Computed values

Hf2TiVO8 [Cm], (001) biaxial strain, ε = +3.6% by PBEsol -> volume 14 Å³ per atom
ZnSnO3 [R3c], (0001) biaxial strain, ε = +3% by PET-OMAD-S (machine-learned potential) -> volume 12 Å³ per atom
T′-Sm2CuO4 [I4/mmm] by PBEsol -> volume 13 Å³ per atom
A15 Nb3Al [Pm-3n], -0.5% uniaxial strain along [110] by PBE (remark: doubtful: the cells may differ in a second way, such as a distortion that only some of them made, so their differences needn't come from the stated change) -> volume 18 Å³ per atom
Mg2Co3Ni3C2 [P4mm] by PBEsol -> volume 11 Å³ per atom
Pb4SnSe5 [I4/mmm], (001) biaxial strain, ε = +1.5% by PBEsol -> volume 29 Å³ per atom
MnSe2 [Pa-3] by SevenNet-0 (machine-learned potential) -> volume 18 Å³ per atom
Rb2SnF6 [P-3] by PET-OMat-S (machine-learned potential) -> volume 18 Å³ per atom
ordered W0.75Mo0.25Se3 [P4], under 2 GPa pressure by GFN1-xTB (tight binding) -> volume 25 Å³ per atom
ordered Mg0.5Zn0.5S0.5Se0.5 [P3m1] by r2SCAN -> volume 23 Å³ per atom
rutile GeO2 [P4_2/mnm], (001) biaxial strain, ε = +0.8% by rigid-ion Morse (force field) -> volume 10 Å³ per atom; vs measured: unstrained GeO2 (P42/mnm): volume = 9.26 Å³/atom (diffraction)
cubic Cs2AgSbCl6 by r2SCAN -> volume 31 Å³ per atom; vs measured: volume = 30.32 Å³/atom (213 K, diffraction)
LaAu [Cmcm], +1% biaxial strain in the (001) plane by PET-OMat-S (machine-learned potential) -> volume 28 Å³ per atom
CdBe3F8 [C2/m] by PBEsol -> volume 9 Å³ per atom
ordered In0.5Al0.25Ga0.25Sb [Pm] by PBE -> volume 33 Å³ per atom
Mg2Zn3O5 [R3m] by rigid-ion Morse (force field) -> volume 12 Å³ per atom
PdNiSi2 [P21/m], +1% biaxial strain in the (001) plane by PET-OMAD-S (machine-learned potential) -> volume 13 Å³ per atom
Al3BSb2As2 [Pmm2] by SevenNet-l3i5 (machine-learned potential) -> volume 24 Å³ per atom
MgHgNF [P3m1] by SevenNet-0 (machine-learned potential) -> volume 16 Å³ per atom
ordered Mg0.5Zn0.5O [Pm], (010) biaxial strain, ε = +1% by PET-OMat-S (machine-learned potential) -> volume 12 Å³ per atom
MgO [P6_3/mmc] by LDA (remark: doubtful: it relaxed to a cell whose proportions differ from the given one's by over 8%) -> volume 16 Å³ per atom; vs measured: MgO (Fm-3m): volume = 9.34 Å³/atom (diffraction)
WMoO6 [P4/mmm], at 2.5 GPa by MACE-MPA-0 (machine-learned potential) -> volume 14 Å³ per atom
ordered Rb1.5K1.5AgO [Pmmm] by PBE -> volume 34 Å³ per atom
Ba2Zn3As2O2 [I4/mmm] by PET-MAD-S 1.6 (machine-learned potential) -> volume 19 Å³ per atom
ilmenite-type LiTaO3 [R-3] by revTPSS -> volume 11 Å³ per atom; vs measured: LiTaO3 (R3c): volume = 10.57 Å³/atom (293 K, diffraction)
La2RuAlO6 [P4/mmm] by PBEsol -> volume 11 Å³ per atom
NaLaZr2O6 [Imm2] by SevenNet-0+D3(BJ) (machine-learned potential) -> volume 14 Å³ per atom
MnP-type FeP [Pnma], -1% biaxial strain in the (001) plane by PET-OMat-S (machine-learned potential) -> volume 11 Å³ per atom; vs measured: unstrained FeP (Pnma): volume = 11.80 Å³/atom (diffraction)
GeSi7 [R3m], -4.5% biaxial strain in the (0001) plane by Tersoff (force field) -> volume 19 Å³ per atom
Cd2MnSeTe2 [Imm2] by MACE-MPA-0 (machine-learned potential) -> volume 33 Å³ per atom
Cs2In2Br3F3 [R3m], (0001) biaxial strain, ε = +1.2% by PET-OMat-S (machine-learned potential) -> volume 31 Å³ per atom
ordered PdGe0.5Si0.5 [Pmn2_1] by PBE -> volume 16 Å³ per atom